Computed values

HSE06 run on ZrRhAu2 (P4/mmm, no. 123) finished: formation energy per atom = -0.50 eV/atom
LDA run on Cu3Zn2Al (Cmmm, no. 65) (remark: doubtful: it includes the strain energy of another functional's geometry) finished: formation energy per atom = -0.15 eV/atom
HSE06 run on Cs2KGaF6 (Fm-3m) finished: volumetric mass density = 4.357 g/cm³, mean nearest-neighbor separation = 2.248 Å, length of lattice vector a = 9.065 Å, ⟨d⟩ from the Cs site to its 12 NNs = 3.224 Å
PBEsol run on Si2CGe (Pmm2) (remark: doubtful: the k-mesh, or the interpolation on it, may be too coarse) finished: density of states N(E) averaged over approximately E_F ± 0.2 eV = 0.200 states/eV per atom, ⟨v_F⟩ = 5.973 10⁵ m/s, unscreened plasma energy averaged over polarisation directions = 3.820 eV, bulk resistivity × MFP, directional mean = 23.20 10⁻¹⁶ Ω m²
PBEsol+D3(BJ) run on SrMgO2 (P4/nmm, no. 129) finished: formation energy per atom = -2.92 eV/atom
rVV10 run on PbBrI (C2/m, no. 12) (remark: without LO-TO splitting) finished: highest optical phonon frequency at Γ = 116 1/cm
GFN1-xTB (tight binding) run on SiSn (P6_3mc, no. 186) (remark: without LO-TO splitting) finished: highest optical phonon frequency at Γ = 362 1/cm
PBEsol run on Ta2NbAl9 (Fmmm) (remark: without LO-TO splitting) finished: highest optical phonon frequency at Γ = 381 1/cm
G0W0+BSE run on YInGe2O7 (C2, no. 5) finished: n at 589 nm including e–h interaction = 1.831
r2SCAN+D3(BJ)-ATM run on Al3TiRh4 (P4/mmm), on the lattice of Mg3TiRh4 finished: calculated VBM–CBM gap = 0.00 eV
PBEsol run on AlB2-type MnB2 (P6/mmm), -0.75% uniaxial strain along [1-100] finished: magnetization M = 0.00 Bohr magnetons per atom; vs expt.: unstrained MnB2 (AlB2 type, P6/mmm): saturation moment per atom = 0.0633 μB
LDA run on MoRu2Co (P4/mmm), on the lattice of TaRu2Co finished: magnetization M = 0.00 Bohr magnetons per atom
PET-OMat-S (machine-learned potential) run on CdZnHg2STe3 (Amm2, no. 38), (001) plane strained biaxially by -2.4%, remaining dimensions unchanged finished: lowest Γ-point phonon frequency excluding acoustic modes (imaginary reported as negative) = 14.86 1/cm
PBEsol run on Heusler-type Mn3Si, uniaxial [001] strain of -2.4% (remark: doubtful) finished: calculated VBM–CBM gap = 0.00 eV; vs expt.: unstrained Mn3Si (Fm-3m): band gap = 0 eV (a metal, no gap)
r2SCAN run on SnPtS4 (Imma, no. 74) (remark: without LO-TO splitting) finished: highest optical phonon frequency at Γ = 345 1/cm
HSE06 run on InGa2AlAs4 (C2/m) finished: mean atomic volume = 19.9 Å³ per atom